Simulation summary

rhombohedral LiSc2NbO6 [R3, no. 146] (+3% biaxial strain in the (0001) plane) was studied in HSE06, where its theoretical E_g (direct) equals 5.401 eV, its E(ε) − E(0) equals 20.55 meV per atom and its avg. in-plane stress (+ = tension) equals 9.171 GPa.
orthorhombic BeCd4Se3Te2 [Imm2, no. 44] (at 3 GPa) was studied in HSE06, where its mean atomic volume equals 27 A^3/atom.
Within PET-MAD-S 1.6 (machine-learned potential), monoclinic Cu2ZnGeS3Te [Cm, no. 8] is found to have a mean atomic volume of 20 A^3/atom.
orthorhombic Ta2NbV2 [Amm2, no. 38] was studied in LDA, where its electronic density of states near the Fermi level (within about 0.4 eV) equals 1.506 states/eV per atom.
tetragonal Li4OCl2 [I4/mmm, no. 139] was studied in r2SCAN+D3(BJ)-ATM, where its static k value equals 15.
Within PBEsol, rhombohedral ordered Ga0.5Al0.5Bi [R3m, no. 160] is found to have an electronic density of states near the Fermi level (within about 0.2 eV) of 0.056 states/eV per atom.
rhombohedral Sc5N4 [R-3m, no. 166] was studied in rev-vdW-DF2 (remark: doubtful: it includes the strain energy of another functional's geometry), where its formation energy per atom equals -1.9 eV/atom.
β-MoB [Cmcm, no. 63] (+0.5% biaxial strain in the (010) plane) was studied in HSE06 (remark: without LO-TO splitting), where its maximum zone-center phonon frequency (no LO-TO splitting) equals 678 cm⁻¹.
Within PBEsol, tetragonal RuIrGe2 [P4/mmm, no. 123] is found to have a theoretical E_gap of 0.0 eV.
AlB2-type TaB2 (+1.2% biaxial strain in the (10-10) plane) was studied in PET-MAD-S 1.6 (machine-learned potential) (remark: without LO-TO splitting), where its maximum zone-center phonon frequency (no LO-TO splitting) equals 841 cm⁻¹.
tetragonal BaAgSeF [P4/nmm, no. 129] was studied in M06-SX, where its theoretical E_g (direct) equals 2.402 eV.
Sr2K2NiO2S2 [I4/mmm] (on the lattice of Sr2K2NiO2Se2) was studied in PBEsol, where its net spin moment equals 0.1 μ_B/atom.
hexagonal CuAl6Si2 [P-62m, no. 189] was studied in MACE-MPA-0 (machine-learned potential), where its polycrystalline shear modulus in the Voigt-Reuss-Hill approximation equals 23.42 GPa, its Hill-averaged Young's modulus equals 64.54 GPa, its elastic stiffness constant C11 equals 124.7 GPa, its elastic stiffness constant C12 equals 79.15 GPa, its elastic stiffness constant C13 equals 65.55 GPa and its elastic stiffness constant C33 equals 124.6 GPa.
PtAg2Au [P4/mmm] was studied in r2SCAN, where its theoretical E_gap equals 0.0 eV.
Within MACE-MPA-0 (machine-learned potential), tetragonal ScNi5Al4 [P4/mmm, no. 123] is found to have a mean atomic volume of 13 A^3/atom.
Within HSE06, tetragonal CaMgLi [I4mm, no. 107] is found to have a bulk modulus K of 21 GPa.
Within MACE-MPA-0 (machine-learned potential), tetragonal AuCu2Zn [I-4m2, no. 119] is found to have a polycrystalline shear modulus in the Voigt-Reuss-Hill approximation of 36.96 GPa, a Hill-averaged Young's modulus of 101.0 GPa, an elastic stiffness constant C11 of 151.3 GPa, an elastic stiffness constant C12 of 116.4 GPa, an elastic stiffness constant C13 of 111.6 GPa and an elastic stiffness constant C33 of 151.9 GPa.
Within PET-MAD-S 1.6 (machine-learned potential), La2Y4SnSiC2 [I4/mmm] is found to have a mean atomic volume of 24 A^3/atom.
Within OFR2, trigonal Ga2AlBSb4 [P3m1, no. 156] (-2% biaxial strain in the (0001) plane) is found to have a mean atomic volume of 25 A^3/atom.
orthorhombic Ba2ZnO3 [Immm, no. 71] was studied in PBEsol, where its mean atomic volume equals 17 A^3/atom. When Ba2ZnO3 (C2/c) is measured, the volume is 17.36 Å³/atom (diffraction).
Within r2SCAN, rhombohedral ordered Sc0.5Ga0.5N [R-3m, no. 166] (at 5 GPa) is found to have a volume change of -2.128 %.
Within HSE06, triclinic LiAgHgSiSe3Te [P1, no. 1] (remark: without LO-TO splitting) is found to have a maximum zone-center phonon frequency (no LO-TO splitting) of 423 cm⁻¹.
tetragonal Mn2FeGa [P4/mmm, no. 123] was studied in HISS (remark: doubtful: it relaxed to a cell whose proportions differ from the given one's by over 8%), where its theoretical E_gap equals 0.0 eV.
Ag2InSnSb2 [R3m] was studied in r2SCAN, where its mean atomic volume equals 26 A^3/atom.
trigonal SrCa2O3 [P-3m1, no. 164] (at 12 GPa) was studied in r2SCAN, where its volume change equals -8.735 %.
hexagonal SrPtCu [P-6m2, no. 187] (on the lattice of SrPtZn) was studied in WC, where its electronic density of states near the Fermi level (within about 0.2 eV) equals 0.385 states/eV per atom and its average Fermi velocity equals 6.594 10⁵ m/s.
PdTe2 [P-3m1] (-0.75% uniaxial strain along [0001]) was studied in AM05, where its mean atomic volume equals 24 A^3/atom. Experimentally, unstrained PdTe2 (P-3m1) has a volume of 23.90 Å³/atom (113 K, diffraction).
Within r2SCAN, tetragonal NaMg2AlS4 [I-42m, no. 121] (+2.4% biaxial strain in the (100) plane, other dimensions held) is found to have an E(ε) − E(0) of 8.782 meV per atom and an avg. in-plane stress (+ = tension) of 2.465 GPa.
Within MACE-MPA-0 (machine-learned potential), orthorhombic Sc3Bi2Se [Immm, no. 71] is found to have a bulk modulus K of 62 GPa.
tetragonal VGe2 [I4/mmm, no. 139] was studied in SCAN, where its mean atomic volume equals 14 A^3/atom.
Within SevenNet-0 (machine-learned potential), Ti6AlIn2N3 [C2/m] is found to have a bulk modulus K of 143 GPa.
trigonal Mg3Hg2ZnS6 [P3m1, no. 156] was studied in PBEsol, where its bulk modulus K equals 60 GPa.